Calculated properties

r²SCAN gives Si1 W5 (P4/nmm) an average volume per atom of 15.3 A^3/atom.

r2SCAN+rVV10 gives manganese disulphide (R-3m) an average volume per atom of 18.5 A^3/atom. In the lab, MnS2 (Pa-3) shows a volume of 18.76 Å³/atom (diffraction).

r2SCAN+U predicts that F4 Pt1 Ti1 (Cmcm) has an average volume per atom of 13.2 A^3/atom.

r2SCAN+rVV10 predicts that ZrO(NO3)2 (P21/m) has an average volume per atom of 13.1 A^3/atom.

r2SCAN+rVV10 predicts that In2SiTe5 (P42/m) has an average volume per atom of 35.5 A^3/atom.

r²SCAN gives Ca3 Nb1 O5 (P-1) an average volume per atom of 13.9 A^3/atom.

r2SCAN+U predicts that Cr6 Li5 O12 (C2/c) has an average volume per atom of 9.1 A^3/atom.

r2SCAN+rVV10 predicts that Mo2S5 (R-3m) has an average volume per atom of 18.6 A^3/atom.

r²SCAN gives As5 Ca3 Fe3 P1 (P-1) an average volume per atom of 19.8 A^3/atom.

r2SCAN+rVV10 gives germanium(IV) selenide (P2_1/c) an average volume per atom of 27.6 A^3/atom.

r2SCAN+rVV10 predicts that Au2S (Pn-3m) has an average volume per atom of 24.1 A^3/atom. In experiments on Au2S (Pn-3m), the volume is 21.09 Å³/atom (diffraction).

r²SCAN predicts that Mn4 Nb1 W1 (F-43m) has an average volume per atom of 14.1 A^3/atom.

r2SCAN+rVV10 predicts that Sb2 Sr1 (P2_1/m) has an average volume per atom of 31.9 A^3/atom.

r2SCAN+U predicts that Eu1 O4 Pr1 Ti1 (Pc) has an average volume per atom of 13.9 A^3/atom.

r²SCAN gives Si1 Ti2 Zn3 (Pmma) an average volume per atom of 14.5 A^3/atom.

r2SCAN+rVV10 predicts that Co1 Mo1 Ni1 S4 (I-42d) has an average volume per atom of 16.0 A^3/atom.

r²SCAN gives Al1 Ge2 Mn2 (Cmmm) an average volume per atom of 16.9 A^3/atom.

r²SCAN predicts that Au1 Mn1 Nb1 Si1 Sn1 (Pmc2_1) has an average volume per atom of 17.5 A^3/atom.

r2SCAN+rVV10 gives RuPoBr6 (P-31c) an average volume per atom of 30.4 A^3/atom.

r²SCAN predicts that foordite (tin niobate) has an average volume per atom of 13.0 A^3/atom. As measured, SnNb2O6 (C2/c) has a volume of 12.87 Å³/atom (diffraction).

r²SCAN gives B4 Ga1 Mo2 Ta1 (Pmmm) an average volume per atom of 10.3 A^3/atom.

r²SCAN predicts that C1 Fe2 Ge1 Th1 (P6_3/mmc) has an average volume per atom of 16.1 A^3/atom.

r2SCAN+rVV10 gives Cu5O4F (P21/m) an average volume per atom of 12.2 A^3/atom.

r²SCAN gives Cu3 O3 Y1 (P2/c) an average volume per atom of 13.5 A^3/atom.